When Ga4BAs2Sb3 (space group R3m) is calculated with DFT-PBEsol (remark: doubtful), the density of states N(E) averaged over approximately EF ± 0.2 eV is 0.035 states/eV per atom. When a 2D slab of ScBCO (in the InBCO lattice) is calculated with DFT-PBEsol (remark: doubtful), the electron affinity (EA) is 4.31 eV. We ran DFT-PBE on 8H-zinc(II) sulfide (initial space group P63mc, form 1) and found that its lowest q = 0 optical phonon frequency ν_opt (minus sign if imaginary) is 27.01 1/cm, its mean high-frequency relative permittivity is 5.904, its zero-frequency electronic refractive index (directional average) is 2.430 and its signed birefringence (nε − nω) is 0.006. In the lab, ZnS (cubic, F-43m) shows an electronic permittivity of 5.13. In the lab, ZnS (wurtzite, P63mc) shows a size of the birefringence of 0.02. In the lab, ZnS (zincblende, F-43m) shows a refractive index of 2.26 (at 3000 nm). When ordered Ta3Ge0.5Si0.5 (space group Pm-3) (+0.5% equibiaxial strain in (110)) is calculated with DFT-r2SCAN, the density of states N(E) averaged over approximately EF ± 0.2 eV is 0.973 states/eV per atom. We ran DFT-PBEsol on Ga6PAs5 (space group P3m1) (+1.2% equibiaxial strain in (10-10)) and found that its volume is 22.6 Å³/atom. When a 2D slab of In3Al2GaSe6 (εxx = +2.25%, other strain components zero, x ∥ shortest lattice vector) is calculated with DFT-PBE, the computed minimum direct band gap is 1.556 eV. When manganese monosulfide (space group Fm-3m) is calculated with DFT-PBEsol (remark: not the ground state), the density of states N(E) averaged over approximately EF ± 0.2 eV is 0.621 states/eV per atom, the Fermi velocity averaged over the Fermi surface is 5.741 10⁵ m/s, the degree of spin polarisation around EF is -20.70 % and the highest spin magnetic moment among all atomic sites is 3.830 μ_B. In experiments on MnS (Fm-3m), the ordered moment is 4.54 μB (for Mn, at 4.2 K, by neutron diffraction). We ran PET-MAD-S 1.6+D3(BJ) (machine-learned potential) on Be2Zn3S4Se (space group R3m) and found that its volume is 17.8 Å³/atom. We ran Stillinger-Weber (force field) on Cd2Zn2Se3Te (space group Pmm2) (+1.2% [001]/[010] shear strain) (remark: without LO-TO splitting) and found that its highest optical phonon frequency at Γ is 308 1/cm. When GaB3N2As2 (space group Pmm2) (at a pressure of 2 GPa) is calculated with PBE0@PBE, the computed Eg is 1.59 eV. We ran DFT (LDA) on SnSeTe (space group P3m1) and found that its density of states N(E) averaged over approximately EF ± 0.2 eV is 0.494 states/eV per atom, its Voigt–Reuss–Hill shear modulus is 13.03 GPa, its VRH Young's modulus is 36.57 GPa, its C11 is 87.93 GPa, its C12 is 43.59 GPa and its C13 is 58.02 GPa. When Al2NP (space group R-3m) (+1.5% [1-100] uniaxial strain) is calculated with AM05, the computed Eg is 0.00 eV. When SrPtGe3 (space group I4mm) is calculated with PET-OMat-S (machine-learned potential), the volume is 21.1 Å³/atom. When Ge4SSe7 (space group P3m1) is calculated with rev-vdW-DF2, the E_f is -0.15 eV/atom. When Sr2TaSnO6 (space group P4/mmm) (at a pressure of 5 GPa) is calculated with LAK, the density of states N(E) averaged over approximately EF ± 0.2 eV is 0.344 states/eV per atom. When InGaO3 (space group R-3) (+0.8% equibiaxial strain in (0001)) is calculated with MACE-MPA-0 (machine-learned potential), the volume is 11.7 Å³/atom. In the lab, unstrained InGaO3 (P63/mmc) shows a volume of 11.42 Å³/atom (diffraction). We ran DFT-PBEsol on Pb6C5Ge (space group R3) and found that its computed Eg is 0.00 eV. When SnBiBr (space group P3m1) is calculated with DFT (LDA) (remark: doubtful: it includes the strain energy of another functional's geometry), the E_f is -0.29 eV/atom. When W2Mo2SeTe7 (space group Pm) (+2% biaxial strain in the (001) plane, other dimensions held) is calculated with optB88-vdW, the density of states N(E) averaged over approximately EF ± 0.4 eV is 0.364 states/eV per atom. When tantalum monophosphide (space group I41md) (-4.5% [100] uniaxial strain) is calculated with DFT (LDA), the strain energy is 28.27 meV atom⁻¹ and the uniaxial stress (tension positive) is -13.36 GPa. We ran GFN1-xTB (tight binding) on Bi3SbSe3Te3 (space group Cm) (+2% equibiaxial strain in (001)) and found that its strain energy is 3.495 meV atom⁻¹ and its mean in-plane normal stress in the tension-positive convention is 0.979 GPa. We ran DFT-PBE on ordered Cd0.5Zn0.5O (space group P-4m2) and found that its density ρ is 5.981 g cm⁻³, its average nearest-neighbour interatomic distance is 2.069 Å, its cell length a is 3.424 Å, its c-axis length is 4.968 Å and its mean distance d_avg of the 4 nearest atoms from the O site is 2.120 Å. We ran PBE+D3(BJ) on Nb4S6SeTe (space group P3m1) and found that its density ρ is 5.394 g cm⁻³, its average nearest-neighbour interatomic distance is 2.502 Å, its cell length a is 3.353 Å, its c-axis length is 24.36 Å and its mean distance d_avg of the 6 nearest atoms from the Nb site is 2.524 Å. When ZrTaNb4N6 (space group P3m1) (at a pressure of 15 GPa) is calculated with DFT-PBE, the computed Eg is 0.00 eV. We ran DFT (LDA) on Ga3AlPAs3 (space group Amm2) (-1.6% [010] uniaxial strain) and found that its electron effective mass is 0.08 mₑ. We ran TPSS on ZnB4Ge (space group Pmmm) and found that its computed Eg is 0.00 eV. We ran PBEsol+D3(BJ) on gallium monoarsenide (-0.75% equibiaxial strain in (110)) and found that its computed Eg is 0.67 eV. Experiment gives unstrained GaAs (F-43m) a band gap of 1.42 eV (300 K, bulk). When HfNb3N4 (space group Pmm2) (+1.5% equibiaxial strain in (010)) is calculated with DFT-PBEsol, the longest N–neighbour distance in the first coordination sphere is 2.240 Å and the perpendicular strain ε⊥ along the (010) normal is -0.815 %. When TaV2W3 (space group Cmmm) (+1.5% [100] uniaxial strain) is calculated with DFT (LDA), the density of states N(E) averaged over approximately EF ± 0.2 eV is 0.751 states/eV per atom, the strain energy is 2.533 meV atom⁻¹ and the uniaxial stress (tension positive) is 3.919 GPa. When sodium bismuth disulfide (space group P4/mmm) (at a pressure of 2 GPa) is calculated with DFT-PBEsol, the computed Eg is 0.00 eV. Measurements on NaBiS2 (alloy, Fm-3m) find a band gap of 1.4 eV (nanostructure, optical absorption). We ran DFT-PBEsol on Co5Pd (space group R32) (-3% strain along [1-100], no Poisson relaxation) and found that its magnetic moment is 1.42 μ_B/atom. When CsHgIBr2 (space group P4/mmm) is calculated with r²SCAN+D3(BJ), the density of states N(E) averaged over approximately EF ± 0.2 eV is 0.107 states/eV per atom.